r2SCAN+rVV10 run on monoclinic C₅H₆ClN₃ (space group P2₁/c, monoclinic) finished: closest H–N contact distance = 1.03 Å, closest C–H contact distance = 1.08 Å, closest C–N contact distance = 1.32 Å, closest C–Cl contact distance = 1.75 Å
r2SCAN run on orthorhombic La1 Sr1 Zn4 (space group Pmmm, orthorhombic) finished: density of states at the Fermi level = 0.89 per eV per atom
r2SCAN run on Nb2VCo9 (space group P4/mmm) finished: volume scaling exponent of the magnetic moment = 1.73, bulk modulus B = 229 GPa
r2SCAN run on NbVC (space group P3m1) finished: asymmetry parameter of the electric field gradient at C = 0.00
r2SCAN run on V6NiSb (space group Pm-3) finished: R at λ = 450 nm = 58 %, R at λ = 550 nm = 63 %, R at λ = 633 nm = 69 %, R at λ = 650 nm = 69 %
r2SCAN run on monoclinic Ag1 Au2 Mg2 (space group C2/m, monoclinic) finished: R at λ = 450 nm = 63 %, R at λ = 550 nm = 75 %, R at λ = 633 nm = 75 %, R at λ = 650 nm = 75 %
HSE06 run on olivine-type cadmium orthogermanate finished: computed band gap = 2.81 eV; vs measured: band gap = 3.15 eV (powder, photoelectrolysis spectra)
r2SCAN run on Rb3PaU2O9 (space group P-3m1) finished: net magnetic moment μ = 0.00 μ_B/atom
r2SCAN run on tetragonal Mg1 Sc1 Ti1 (space group P4/nmm, tetragonal) finished: elastic modulus c11 = 109 GPa, elastic modulus c12 = 7.2 GPa, elastic modulus c13 = 51.9 GPa, elastic modulus c33 = 79.1 GPa, elastic modulus c44 = 54.1 GPa, elastic modulus c66 = 7.8 GPa
r2SCAN run on orthorhombic Au1 Ca1 In2 (space group Cmcm, orthorhombic) finished: interband part of Im ε(ω) at a photon energy of 0.5 eV = 36, interband part of Im ε(ω) at a photon energy of 0.75 eV = 38, interband part of Im ε(ω) at a photon energy of 1 eV = 30, interband part of Im ε(ω) at a photon energy of 1.25 eV = 27, interband part of Im ε(ω) at a photon energy of 1.5 eV = 27, interband part of Im ε(ω) at a photon energy of 2 eV = 21
r2SCAN run on La4Rh (space group I41/amd) finished: formation energy = -0.39 eV atom⁻¹
r2SCAN run on NbVW6 (space group P4/mmm) finished: elastic modulus c11 = 447 GPa, elastic modulus c12 = 227 GPa, elastic modulus c13 = 185 GPa, elastic modulus c33 = 488 GPa, elastic modulus c44 = 111 GPa, elastic modulus c66 = 154 GPa
r2SCAN run on tetragonal Ag3 Au1 (space group I4/mmm, tetragonal) finished: bulk elastic modulus = 114 GPa
r2SCAN run on tetragonal Ba3 O7 Tc2 (space group I4/mmm, tetragonal) finished: highest spin moment in any atom-centred sphere = 1.52 μB
r2SCAN run on monoclinic Ba2 F6 Zn1 (space group P2₁/c, monoclinic) finished: Pugh ratio (K/G) = 2.22, longitudinal wave velocity = 3.54 km/s, S-wave velocity V_S = 1.88 km/s, mean sound velocity v_m = 2.10 km/s, Θ_D = 243 K, minimal lattice thermal conductivity (k_min) = 0.61 W/(m·K)
r2SCAN run on ZrCrSi (space group I4/mmm) finished: interband part of Im ε(ω) at a photon energy of 0.5 eV = 34, interband part of Im ε(ω) at a photon energy of 0.75 eV = 35, interband part of Im ε(ω) at a photon energy of 1 eV = 29, interband part of Im ε(ω) at a photon energy of 1.25 eV = 27, interband part of Im ε(ω) at a photon energy of 1.5 eV = 24, interband part of Im ε(ω) at a photon energy of 2 eV = 20